Calculated properties

* ordered YTe0.5Se0.5 (R3m, no. 160), -0.75% [11-20] uniaxial strain: GGA-PBEsol DOS within ~0.2 eV of E_F 0.199 states/eV per atom, energy relative to the unstrained structure 0.404 meV atom⁻¹, longitudinal stress in uniaxial tension (+) or compression (−) -0.638 GPa
* Nb2MoRu (P4/mmm): r²SCAN elastic Debye temperature θ_D 433.0 K
* BaP (Immm, no. 71): PET-OMat-S+D3(BJ) (machine-learned potential) atomic volume 34.4 A^3/atom
* SrIn2O4 (Pnma), -1% biaxial strain in the (010) plane: MGGAC calculated electronic band gap 3.01 eV; vs experimental value: unstrained SrIn2O4 (orthorhombic, Pnma): band gap = 3.67 eV (powder, diffuse reflectance)
* YPdAg4 (F-43m, no. 216), using the CaPdAg4 cell parameters: r²SCAN electron-phonon coupling parameter 0.811, 300 K electron mean free path 4.310 nm
* VNb2 (I4/mmm, no. 139): PET-OMAD-S (machine-learned potential) elastic stiffness constant C44 6.20 GPa, ν (Hill average) 0.452
* Hf2Ti2O (P4/mmm, no. 123), +2% [110] uniaxial strain: rev-vdW-DF2 atomic volume 16.2 A^3/atom
* Hf2TaReS4Se4 (C2/m, no. 12): r²SCAN+rVV10 atomic volume 21.5 A^3/atom
* Ba2HoSbO6 (Fm-3m), -3% biaxial strain in the (001) plane: GGA-PBEsol (remark: not the ground state) maximum atom-resolved spin moment 3.849 μB, average in-plane stress (tensile positive) -11.63 GPa
* AlGe (P-1): optB86b-vdW (remark: doubtful: it includes the strain energy of another functional's geometry) formation energy from the elements 0.03 eV atom⁻¹
* SrGe2Br6 (C2/m): EV93 calculated minimum vertical band gap 2.940 eV
* In4NSb3 (R3m): GGA-PBEsol lowest optical phonon frequency at Γ (imaginary shown as negative) 24.08 cm⁻¹